{"formula": "tetragonal Fe5GaAl4", "sg": "P4/mmm, #123", "xc": "r2SCAN meta-GGA", "atomic volume [A^3/atom]": 13}
{"formula": "Cu3AlP2", "sg": "R-3m", "xc": "r2SCAN+rVV10", "atomic volume [A^3/atom]": 14}
{"formula": "monoclinic Bi2ZrO5", "sg": "P2_1/c, #14", "xc": "r2SCAN+rVV10", "atomic volume [A^3/atom]": 14}
{"formula": "hexagonal Ti2In", "sg": "P6_3/mmc, #194", "xc": "DFT (PBEsol)", "atomic volume [A^3/atom]": 18}
{"formula": "BiPtTiO6", "sg": "P21/c", "xc": "r2SCAN+rVV10", "atomic volume [A^3/atom]": 12}
{"formula": "Cu2FeGaTe4", "sg": "P-4m2", "xc": "r2SCAN+rVV10", "atomic volume [A^3/atom]": 26}
{"formula": "orthorhombic NiMn2O6", "sg": "Pnnm, #58", "xc": "r2SCAN+U", "atomic volume [A^3/atom]": 9}
{"formula": "tetragonal Co2FeAl", "sg": "P4/mmm, #123", "xc": "r2SCAN meta-GGA", "atomic volume [A^3/atom]": 11}
{"formula": "orthorhombic SrMgPF", "sg": "Cmcm, #63", "xc": "r2SCAN meta-GGA", "atomic volume [A^3/atom]": 23}
{"formula": "orthorhombic ThFe2GeC", "sg": "Cmcm, #63", "xc": "DFT (PBEsol)", "atomic volume [A^3/atom]": 14}
{"formula": "rhombohedral Pd6Bi", "sg": "R-3m, #166", "xc": "r2SCAN meta-GGA", "atomic volume [A^3/atom]": 16}
{"formula": "triclinic AuCrTiMoO6", "sg": "P1, #1", "xc": "r2SCAN+U", "atomic volume [A^3/atom]": 15}
{"formula": "tetragonal FeV2O4", "xc": "r2SCAN meta-GGA", "atomic volume [A^3/atom]": 11, "lab value": "FeV2O4 (Fd-3m): volume = 10.79 Å³/atom (diffraction)"}
{"formula": "tetragonal LaMg3AlN4", "sg": "P4_2/m, #84", "case": "spin-paired calculation", "xc": "r2SCAN meta-GGA", "atomic volume [A^3/atom]": 13}
{"formula": "orthorhombic NdPd3H4", "sg": "Cmm2, #35", "xc": "r2SCAN+rVV10", "atomic volume [A^3/atom]": 11}
{"formula": "monoclinic Bi2NiO5", "sg": "P2_1/c, #14", "xc": "r2SCAN+U+rVV10", "atomic volume [A^3/atom]": 13}